Q: What does HSE give for NaLiBeGeSe4 in I-4 (+1% uniaxial strain along [001], other dimensions held)?
A: The average electron effective mass is 0.69 m_e.

Task: estimate the rev-vdW-DF2+U result for C$_{10}$H$_{24}$Cu$_{2}$N$_{4}$O$_{8}$ in P$\bar{1}$, #2 (remark: not the ground state; doubtful).
Answer: average electron effective mass 5.09 m_e

Q: What does DFT-LDA give for Sn$_{4}$PtNiFe$_{2}$V$_{4}$ in I$\bar{4}$, #82 (remark: doubtful)?
A: The average electron effective mass is 0.47 m_e.

Q: What does MVS give for CClAs in I4mm?
A: The average electron effective mass is 1.34 m_e.

Q: What does HSE give for KLaIn2Cl6 in R3?
A: The average electron effective mass is 0.98 m_e.

Task: estimate the OFR2 result for In$_{2}$La$_{2}$O$_{4}$I$_{3}$Br in I4mm, #107.
Answer: average electron effective mass 0.42 m_e

Task: estimate the HSE result for Cu2MnHfS4 in I-42m (+2% biaxial strain in the (010) plane).
Answer: average electron effective mass 0.58 m_e

Q: What does HSE12s+SOC give for CuAgSbO3 in Pc (on the lattice of CuAgBiO3)?
A: The average electron effective mass is 1.33 m_e.

Task: estimate the WC result for AlAgS$_{2}$ in R$\bar{3}$m, #166 (remark: doubtful).
Answer: average electron effective mass 0.24 m_e

Task: estimate the r²SCAN result for ordered AlP$_{0.625}$As$_{0.375}$ in Amm2, #38 (keeping the Al$_{8}$P$_{5}$Sb$_{3}$ lattice) (remark: doubtful).
Answer: average electron effective mass 0.34 m_e

Measurements on unstrained InGaZnO4 (R-3m) find an electron mass of 0.2 m_e (Seebeck coefficient against carrier density).
Q: What does BLYP give for InGaZnO4 in R3m (+1.5% biaxial strain in the (11-20) plane)?
A: The average electron effective mass is 0.16 m_e.

Q: What does r2SCAN+rVV10 give for MgS in R3m, #160?
A: The average electron effective mass is 0.27 m_e.